{"compound": "sodium potassium niobate (KNaNb2O6)", "space_group": "R3, rhombohedral", "method": "vdW-DF2", "electron effective mass m* [m0]": 0.79}
{"compound": "hafnium dioxide (HfO2)", "space_group": "C2/m, monoclinic", "system": "-1.6% (100) biaxial strain", "method": "HSE06@PBE", "computed min. direct gap [eV]": 7.148, "experiment": "unstrained HfO2 (monoclinic, P21/c): smallest direct gap = 5.61 eV (powder, 300 K, diffuse reflectance)"}
{"compound": "Sr2ZrFeO6", "space_group": "Fm-3m, cubic", "method": "GGA-PBEsol", "DOS within ~0.2 eV of E_F [states/eV per atom]": 0.360, "DOS spin polarization near E_F [%]": -99.99, "maximum atom-resolved spin moment [μB]": 1.685}
{"compound": "Hf2ZrTiO8", "space_group": "Pmm2, orthorhombic", "system": "at p = 10 GPa", "method": "GGA-PBE", "longest Ti–X distance (X = first-shell neighbor) [Å]": 1.984, "relative volume change [%]": -5.161}
{"compound": "PdCo3", "space_group": "R-3m, rhombohedral", "system": "-2.25% (0001) biaxial strain", "method": "GGA-PBE", "strain component in the direction normal to (0001) [%]": 1.515}
{"compound": "silicon(IV) selenide (SiSe2)", "space_group": "I-42d, tetragonal", "system": "using the SiS2 cell parameters", "method": "GGA-PBE", "mean nearest-neighbour distance [Å]": 2.279, "mean bond length between the Se site and its 2 nearest neighbours [Å]": 2.279}
{"compound": "TaNbCN", "space_group": "Pmm2, orthorhombic", "system": "-1.2% (010) biaxial strain", "method": "GGA-PBEsol", "remark": "without LO-TO splitting", "top zone-centre optical mode [1/cm]": 651}
{"compound": "Re2OsB2", "space_group": "P4/mbm", "method": "GGA-PBEsol", "DOS within ~0.2 eV of E_F [states/eV per atom]": 0.575}
{"compound": "HfPtNi2Si4", "space_group": "Pm, monoclinic", "method": "GGA-PBEsol", "DOS within ~0.2 eV of E_F [states/eV per atom]": 0.405}
{"compound": "MnPt3", "space_group": "Pm-3m, cubic", "system": "using the MnCo3 cell parameters", "method": "GGA-PBE", "net magnetization [μB/atom]": 0.88, "experiment": "unstrained MnPt3 (Cu3Au type, Pm-3m): saturation moment per atom = 1.03 μB (77 K)"}
{"compound": "Ti6IrCu", "space_group": "Pm-3", "method": "GGA-PBEsol", "volume [Å³ per atom]": 15.1}
{"compound": "In6As5N", "space_group": "P31m, trigonal", "system": "-1.2% (0001) biaxial strain", "method": "LDA", "volume [Å³ per atom]": 24.6}
{"compound": "CdSnO2", "space_group": "P21/m", "method": "HSE06@PBE", "computed min. direct gap [eV]": 1.582}
{"compound": "MgZnAsCl", "space_group": "P3m1, trigonal", "system": "at p = 3 GPa", "method": "LDA", "computed band gap [eV]": 0.00}
{"compound": "CsVBr3", "space_group": "P63/mmc, hexagonal", "system": "+1.5% (10-10) biaxial strain", "method": "HSE06+D3(BJ)", "remark": "not the ground state", "computed band gap [eV]": 3.19}
{"compound": "SnGe", "space_group": "F-43m", "method": "GGA-PBE", "volume [Å³ per atom]": 29.9}